## monoclinic In3GaAs3Sb [#6], -0.75% axial strain in the [001] direction
PET-OMat-S (machine-learned potential) results
V/N: 30 Å^3/atom

## TlPF6 [R-3], on the lattice of TlAsF6
HSE06 results
remark: doubtful
calculated Eg^dir: 7.634 eV

## tetragonal Zr5Ru3 [#123], -1.5% axial strain in the [110] direction
PBEsol results
lowest zone-center optical phonon frequency (negative if imaginary): 61.22 cm^-1

## wurtzite BP [P63mc], -3.6% uniaxial strain along [0001], other dimensions held
GFN1-xTB (tight binding) results
total energy per atom referenced to zero strain: 21.90 meV per atom
stress along the uniaxial loading direction (positive for tension): -16.91 GPa

## orthorhombic HfZr3V4Sn4 [#38]
r²SCAN results
V/N: 19 Å^3/atom

## 1T-PtS2 [#164]
HSE06+D3 results
remark: without LO-TO splitting
highest phonon wavenumber at q = 0 (without LO–TO splitting): 353 cm^-1
measured: PtS2 (P-3m1): highest zone-centre phonon 343 cm⁻¹ (film, Raman)

## orthorhombic Y2Ir2Cu [#71], -4.5% axial strain in the [010] direction
HSE06 results
calculated band gap: 0.0 eV

## monoclinic H2MgO2 [#8]
r²SCAN results
highest Gamma-point phonon wavenumber of the calculated cell: 3811 cm^-1

## AgAuAl2O4 [P-6m2]
PBEsol results
me*: 0.54 mₑ

## trigonal Ga2AlN2As [#156], under 4 GPa
SG4 results
electronic DOS in a window of about ±0.4 eV centered on the Fermi energy: 0.161 states/eV per atom

## monoclinic ordered Ge0.625Si0.375 [#6], biaxial ε∥ = +1.2%, (001) plane
GFN1-xTB (tight binding) results
lowest zone-center optical phonon frequency (negative if imaginary): 55.73 cm^-1

## In2GaAs2Sb [Cm]
PBEsol results
compression modulus: 54 GPa

## orthorhombic Ag2ZnIn [#65]
PBEsol+SOC results
electronic DOS in a window of about ±0.2 eV centered on the Fermi energy: 0.273 states/eV per atom
mean Fermi velocity ⟨vF⟩: 10.62 10⁵ m/s

## β-GaSe [#194]
HSE06+D3 results
remark: without LO-TO splitting
highest phonon wavenumber at q = 0 (without LO–TO splitting): 312 cm^-1
measured: highest zone-centre phonon 306.4 cm⁻¹ (hexagonal layered (beta), single crystal, Raman scattering)

## β1-Cu3Al, uniaxial [001] strain of +2%, laterally clamped
PBEsol results
remark: without LO-TO splitting
highest phonon wavenumber at q = 0 (without LO–TO splitting): 288 cm^-1

## orthorhombic ordered Sn0.5Si0.125Ge0.375 [#25]
r²SCAN results
V/N: 28 Å^3/atom